{"compound": "sodium hexachloroplumbate (Na2PbCl6)", "space_group": "P-31m", "method": "r²SCAN+rVV10", "E_form [eV per atom]": -1.43}
{"compound": "Y2O2(SO4)", "space_group": "C2/c", "method": "hybrid DFT (HSE06)", "calculated min. direct gap [eV]": 7.05}
{"compound": "thorium nitride chloride (ThNCl)", "space_group": "P4/nmm", "method": "hybrid DFT (HSE06)", "volume per atom [Å³ per atom]": 19.4}
{"compound": "L12 La3In", "method": "DFT-PBEsol", "density [g cm⁻³]": 7.21, "DOS at the Fermi level [per eV per atom]": 1.50}
{"compound": "(001)-oriented FeOCl-type zirconium nitride chloride surface", "method": "r²SCAN+rVV10", "VBM depth below vacuum [eV]": 6.76}
{"compound": "gadolinium borate (GdBO3)", "space_group": "Pnma", "system": "interstitial hydrogen", "method": "DFT (r2SCAN)", "change in total magnetization of the cell upon insertion of one H atom [μ_B]": 0.01}
{"compound": "Ca in GaN", "method": "VASP (PBE+U)", "energy level above the valence-band maximum (VBM) [eV]": 0.6873, "hole capture barrier [eV]": 0.0365, "log10(h⁺ capture coeff.) [cm³/s]": -5.40, "coefficient of radiative electron capture [10⁻¹³ cm³/s]": 0.171}
{"compound": "10^16.8 cm⁻³ Zn-doped GaAs from growth at 620 °C and anion share 0.8", "method": "Our DFT code (r²SCAN)", "decimal logarithm of the hole number density per cubic centimetre": 16.79, "log10 of the compensating charge density in cm⁻³": 12.66, "log₁₀ solid solubility (cm⁻³)": 20.33, "supersaturation (μ − μ_sat) [eV]": -1.20}
{"compound": "GaSb–GaAs alloy (30% GaAs) doped with Zn to 10^19.35 cm⁻³, grown at 500 °C, anion share 0.6 and a hydrogen partial pressure of 10^−1 bar, with a post-growth anneal at 400 °C", "method": "VASP (PBEsol)", "decimal logarithm of the hole number density per cubic centimetre": 19.35, "acceptor ionization energy [eV]": 0.0137, "log₁₀ solid solubility (cm⁻³)": 20.57, "supersaturation (μ − μ_sat) [eV]": -0.540}
{"compound": "Ti3Rh9Pt6H2", "space_group": "C2", "method": "DFT (r2SCAN)", "calculated E_gap [eV]": 0.00}
{"compound": "ScVSb", "space_group": "Cmcm", "method": "r²SCAN+rVV10", "remark": "the magnetic order is undecided", "magnetic moment per atom [μ_B/atom]": 0.23}
{"compound": "Pr2FeCoSi6", "space_group": "Cm", "system": "(20-3) surface, no spin", "method": "DFT (r2SCAN)", "surface energy σ [J m-2]": 1.47}
{"compound": "(0001)-oriented LiPt surface", "space_group": "P-6m2", "method": "DFT-PBE", "surface energy σ [J m-2]": 1.16}
{"compound": "UPt2", "space_group": "Cmcm", "method": "DFT (r2SCAN)", "largest atomic magnetic moment [μ_B]": 1.89, "μ_0M [T]": 0.00, "Fermi-level spin polarization magnitude [%]": 0.0, "energy of the lowest non-ferromagnetic order relative to the ferromagnetic state [meV per magnetic atom]": -15}
{"compound": "(110)-oriented HfZr2 surface", "space_group": "Cm", "method": "DFT (r2SCAN)", "surface energy σ [J m-2]": 2.06}
{"compound": "Cs3W2Mo4As6", "space_group": "I4/mmm", "method": "DFT (r2SCAN)", "magnetic moment per atom [μ_B/atom]": 0.00}
{"compound": "LaNi2Ge2", "space_group": "I4/mmm", "method": "DFT-PBEsol", "calculated E_gap [eV]": 0.00, "observed": "band gap 0 eV (a metal, no gap)"}
{"compound": "Tl2InGaF6", "space_group": "Fm-3m", "method": "r²SCAN+rVV10", "electron band mass [m_0]": 0.57}
{"compound": "SmNi2Sn2", "space_group": "P4/nmm", "method": "DFT (r2SCAN)", "E_form [eV per atom]": -0.53}
{"compound": "Li3YSb2", "space_group": "P-3m1", "method": "r²SCAN+rVV10", "volume per atom [Å³ per atom]": 21.1}
{"compound": "(100)-oriented Ca2IrIn surface", "space_group": "Fm-3m", "method": "DFT-PBE", "surface energy σ [J m-2]": 0.29}
{"compound": "tungsten sulfoselenide (WSeS)", "space_group": "P-3m1", "method": "r²SCAN+D4", "density [g cm⁻³]": 8.37, "decomposition energy (negative if stable) [meV per atom]": 11}
{"compound": "(001)-oriented Cu3TaTe2Se2 surface", "space_group": "Cmm2", "method": "r²SCAN+D4", "surface energy σ [J m-2]": 0.55}
{"compound": "BeIn2S4", "space_group": "P21/m", "system": "(001) surface", "method": "r²SCAN+rVV10", "VBM depth below vacuum [eV]": 7.03}
{"compound": "Lu3NiGa", "space_group": "C2/m", "method": "DFT (r2SCAN)", "E_form [eV per atom]": -0.45}
{"compound": "HfIrGa", "space_group": "P-62m", "method": "DFT (r2SCAN)", "remark": "the magnetic order is undecided", "magnetic moment per atom [μ_B/atom]": 0.02}
{"compound": "BaLaAl4", "space_group": "P6/mmm", "method": "DFT (r2SCAN)", "density [g cm⁻³]": 3.71, "cohesive energy E_c [eV per atom]": 3.78, "DOS at the Fermi level [per eV per atom]": 0.376}
{"compound": "YInSe2", "space_group": "R-3m", "method": "hybrid DFT (HSE06)", "calculated min. direct gap [eV]": 2.06}
{"compound": "BiSbBr6", "space_group": "P312", "method": "optB86b-vdW", "calculated E_gap [eV]": 2.10}
{"compound": "RbLuW2O8", "space_group": "P-3m1", "method": "DFT (r2SCAN)", "r2SCAN high-frequency relative permittivity": 2.77}
{"compound": "orthorhombic perovskite strontium stannate", "space_group": "Pnma", "method": "hybrid DFT (HSE06)", "calculated E_gap [eV]": 3.53, "observed": "optical gap 4.06 eV (perovskite)"}
{"compound": "Cs3PtH5", "space_group": "P4/mbm", "method": "DFT (r2SCAN)", "magnetic moment per atom [μ_B/atom]": 0.00}